DFT results

According to DFT (r2SCAN), ordered Cs₀.₅Rb₀.₅LiHgTe₂ [Cmm2, No. 35] has a theoretical VBM–CBM gap of 1.95 eV.
According to DFT (r2SCAN), Zn₆Au₂CuNb₃ [Cmmm, No. 65] (uniaxially strained by -3.6% along [010]) (remark: doubtful) has a strain energy E_s of 4.966 meV/atom.
At the BEEF-vdW level, AlInO₃ [C2/m, No. 12] shows a theoretical minimum direct band gap of 1.883 eV.
At the DFT-PBEsol level, HgCd₂Zn₃Te₆ [P3m1, No. 156] (remark: without LO-TO splitting) shows a highest-frequency Γ mode without LO–TO splitting of 191 1/cm.
According to hybrid DFT (HSE06), Sr₂SeH₂ [I4/mmm, No. 139] (lattice fixed to that of Sr₂TeH₂) has a theoretical minimum direct band gap of 3.258 eV.
According to r2SCAN+D3(BJ), Bi₂Au₂O₂SSe [P4mm, No. 99] has an average volume per atom of 18.1 Å³ per atom.
According to DFT (r2SCAN), HfKF₅ [Immm, No. 71] (remark: doubtful) has a m_e* of 2.55 m₀.
At the DFT (r2SCAN) level, AlCuTa [P4/nmm, No. 129] shows a formation enthalpy of -0.06 eV/atom.
In experiments on In2O3 (R-3c), the volume is 12.61 Å³/atom (diffraction). According to LC-ωPBE+SOC, In₂O₃ (indium sesquioxide) [P6₃/mmc, No. 194] has an average volume per atom of 13.1 Å³ per atom.
According to HSE06+D3(BJ), Sc₄Se₃SCl₄ [Fmm2, No. 42] (+2% equibiaxial strain in (001)) has an average volume per atom of 24.0 Å³ per atom.
Measurements on unstrained BaTiO3 (R3m) find a volume of 12.84 Å³/atom (diffraction). According to DFT (LDA), rhombohedral barium titanium oxide (+0.8% equibiaxial strain in (112̄0)) has an average volume per atom of 12.6 Å³ per atom.
According to DFT-PBEsol, ScY₂MgN [P4/mmm, No. 123] has an average volume per atom of 20.9 Å³ per atom.
According to TASK, ordered Mg₀.₅Cd₀.₅As₂ [F222, No. 22] (superlattice period 1 + 1) has a hole effective mass (harmonic mean over directions) of 0.315 m₀.
At the PET-OMat-S (machine-learned potential) level, Pd₂PtSc [P4/mmm, No. 123] (5 GPa) shows a lowest ω_opt(Γ) (< 0 if imaginary) of 127.9 1/cm.
At the DFT-PBEsol level, CuCd2GaS4 [I-4] shows a Debye temperature (elastic) of 278.4 K.
According to hybrid DFT (HSE06), In₂CuAgTe₄ [I4̄, No. 82] (2 GPa) has a unit-cell edge length a of 6.285 Å, a lattice parameter c of 12.56 Å, a ρ of 6.099 g/cm^3, a ⟨d_NN⟩ of 2.651 Å, a shortest center-to-vertex distance in the Te coordination polyhedron of 2.578 Å and a largest Te–ligand distance in the first coordination shell of 2.789 Å.
According to DFT-PBEsol, ordered Cs₁.₅Rb₀.₅NaSb [P3m1, No. 156] (remark: doubtful) has a hole effective mass (harmonic mean over directions) of 0.834 m₀.
As measured, FeCaOSe (orthorhombic layered, corner-shared FeSe2O2 tetrahedra, Pnma) has a band gap of 1.83 eV (single crystal, 300 K, single-crystal optical absorption). At the hybrid DFT (HSE06) level, FeCaOSe [P2₁, No. 4] shows a theoretical VBM–CBM gap of 2.89 eV.
As measured, WS2 (hexagonal, P63/mmc) at ambient pressure has a density of 7.5 g/cm³ (298 K). As measured, WS2 (tungstenite, P63/mmc) at ambient pressure has a = 3.154, c = 12.362 Å. At the r2SCAN+D3(BJ) level, 2H-tungsten disulphide (6 GPa) shows a unit-cell edge length a of 3.125 Å, a lattice parameter c of 11.72 Å, a ρ of 8.310 g/cm^3, a ⟨d_NN⟩ of 2.388 Å, a shortest center-to-vertex distance in the W coordination polyhedron of 2.388 Å and a largest W–ligand distance in the first coordination shell of 2.388 Å.
According to DFT-PBEsol, Pt3Ni2Au [P4/mmm] (at 5 GPa) has a unit-cell edge length a of 2.718 Å, a lattice parameter c of 11.06 Å, a ρ of 18.28 g/cm^3, a ⟨d_NN⟩ of 2.592 Å, a shortest center-to-vertex distance in the Pt coordination polyhedron of 2.563 Å and a largest Pt–ligand distance in the first coordination shell of 2.854 Å.
Experiment gives Cu2MnSiS4 (Pmn21) an ordered moment of 4.1 μB (for Mn, give or take 0.1, at 2 K, by neutron diffraction, on a powder). According to DD-r2SCANH, wurtzite-stannite Cu₂MnSiS₄ has a largest local spin magnetic moment μ_spin of 4.458 μB.
According to DFT-PBEsol, AgIn2BiI6 [R3] has a lowest ω_opt(Γ) (< 0 if imaginary) of 28.21 1/cm, a one-third of the trace of the high-frequency dielectric tensor of 8.141 and an orientationally averaged refractive index in the long-wavelength limit of 2.853.
In the lab, unstrained AgCl (Fm-3m) shows a highest zone-centre phonon of 119 cm⁻¹ (25 K, far-infrared reflection). At the DFT (r2SCAN) level, rock-salt silver(I) chloride [Fm3̄m, No. 225] (uniaxially strained by -0.8% along [111]) (remark: without LO-TO splitting) shows a highest-frequency Γ mode without LO–TO splitting of 117 1/cm.
At the hybrid DFT (HSE06) level, NbVGe₄ [C2/m, No. 12] shows a lowest ω_opt(Γ) (< 0 if imaginary) of 131.2 1/cm.